First-principles data

C7H4Cl2O in P21 / r2SCAN+D3(BJ) / volume: 12.2 Å³ per atom; vs lab value: volume 12.56 Å³/atom (120 K, diffraction)
SrCaPd2Al4Si2 in C2 / HSE06 / volume: 19.1 Å³ per atom
Ta7Co in Pm-3 / HSE06 / volume: 17.2 Å³ per atom
In5GaP6 in P3m1 / GFN1-xTB (tight binding) (remark: without LO-TO splitting) / highest zone-center phonon: 364 cm⁻¹
CaZrO3 (calcium zirconium trioxide) in R-3c / PBEsol / hole mass (harmonic mean over directions): 0.740 m_e
cubic strontium nickel tungstate / PBEsol / volume: 12.0 Å³ per atom; vs lab value: Sr2NiWO6 (I4/m): volume 12.22 Å³/atom (diffraction)
R-phase NiTi in P-3, +1.12% shear deformation between [0001] and [1-100] / HSE06 / computed band gap: 0.00 eV; vs lab value: unstrained NiTi (austenite, Pm-3m): band gap 0 eV (metallic, no gap)
Fe2Ni9Sn in P4/mmm / mBEEF / magnetic moment: 0.96 μB per atom
Ti2RuFeO6 in Cm / PBEsol / magnetic moment: 0.41 μB per atom
Fe3Zn in R-3m, FM ordering / PBEsol / formation energy: 0.11 eV per atom
β-moly disilicide, -0.8% biaxial strain parallel to (10-10) / PBEsol / computed band gap: 0.00 eV
ZrNi3Ge2Si2 in Pm / PBEsol / density of states within about 0.2 eV of the Fermi level: 0.424 states/eV per atom
Zn3SbI3 in Pm / PET-OMat-S (machine-learned potential) / shear modulus (Hill average): 10.07 GPa / Young's modulus (Hill average): 25.30 GPa / Poisson's ratio (Hill average): 0.256 / longitudinal speed of sound in a polycrystal: 2.579 km/s / transverse speed of sound in a polycrystal: 1.478 km/s / elastic Debye temperature: 148.1 K
C6H3F3 in C2/c / rVV10 (remark: doubtful) / hole mass (harmonic mean over directions): 5.012 m_e
Cu2NbVO6 in R3, -4.5% uniaxial strain along [0001], other dimensions held / rev-vdW-DF2 (remark: doubtful) / electron effective mass: 1.97 electron masses
LaZnGa in C2/m / PBEsol / volume: 21.6 Å³ per atom